{"compound": "InGa2N3", "space_group": "#156", "method": "PET-MAD-S 1.6 (machine-learned potential)", "bulk modulus B_0 [GPa]": 167}
{"compound": "Ti4CN", "space_group": "#119", "method": "DFT (PBEsol)", "unit-cell edge length a [Å]": 4.157, "unit-cell parameter c [Å]": 8.801, "density [g/cm³]": 4.748, "mean NN distance [Å]": 2.056, "minimum first-shell coordination distance d_min of Ti [Å]": 2.045, "longest Ti bond length in the first coordination shell [Å]": 2.085}
{"compound": "ZrNi4As2", "space_group": "#136", "system": "biaxially strained by +1% in the (001) plane", "method": "DFT (PBEsol)", "unit-cell edge length a [Å]": 7.062, "unit-cell parameter c [Å]": 3.680, "density [g/cm³]": 8.610, "mean NN distance [Å]": 2.406, "minimum first-shell coordination distance d_min of Zr [Å]": 2.830, "longest Zr bond length in the first coordination shell [Å]": 3.110}
{"compound": "TiTaMo6", "space_group": "P4/mmm", "system": "at 6 GPa", "method": "DFT (PBE)", "cell volume per atom [Å^3/atom]": 15.6}
{"compound": "NaFeHfO4", "space_group": "#26", "method": "PBE+U", "cell volume per atom [Å^3/atom]": 11.7}
{"compound": "Ge4Si5C5", "space_group": "#8", "system": "uniaxial [100] strain of -3.6%", "method": "r2SCAN meta-GGA", "theoretical band gap E_g [eV]": 0.00}
{"compound": "ThPb", "space_group": "#221", "method": "r2SCAN meta-GGA", "cell volume per atom [Å^3/atom]": 30.4, "experiment": "ThPb (I41/amd): volume 29.15 Å³/atom (diffraction)"}
{"compound": "Th2SbN2", "space_group": "#139", "system": "biaxially strained by -1% in the (001) plane", "method": "r2SCAN meta-GGA", "unit-cell edge length a [Å]": 4.011, "unit-cell parameter c [Å]": 14.01, "density [g/cm³]": 9.048, "mean NN distance [Å]": 2.593, "minimum first-shell coordination distance d_min of Sb [Å]": 3.668, "longest Sb bond length in the first coordination shell [Å]": 4.035, "experiment": "unstrained Th2SbN2 (U2N2Sb type, I4/mmm): density 9.17 g/cm³ (X-ray density); unstrained Th2SbN2 (I4/mmm): a = 4.049, c = 13.57 Å (diffraction)"}
{"compound": "NiAu", "space_group": "C2/m", "system": "-2% biaxial strain in the (100) plane", "method": "DFT (PBE)", "N(E) within ~0.2 eV of E_F [states/eV per atom]": 1.201, "spin polarisation of the electronic states near the Fermi level [%]": -64.94, "largest local spin magnetic moment μ_spin [μ_B]": 0.489, "energy difference ΔE with respect to the unstrained lattice [meV/atom]": 11.15, "average in-plane stress (tensile positive) [GPa]": -6.482}
{"compound": "PbSc2Te4", "space_group": "R-3m", "method": "rVV10", "density [g/cm³]": 5.945, "mean NN distance [Å]": 2.997, "unit-cell edge length a [Å]": 4.293, "unit-cell parameter c [Å]": 42.40, "average Pb-site bond length (6 nearest neighbors) [Å]": 3.254}
{"compound": "beta-MgPd3", "method": "DFT (PBE)", "cell volume per atom [Å^3/atom]": 15.6}
{"compound": "ordered In0.25Ga0.75Se0.75S0.25", "space_group": "#156", "method": "PET-OMat-S+D3(BJ) (machine-learned potential)", "bulk modulus B_0 [GPa]": 30}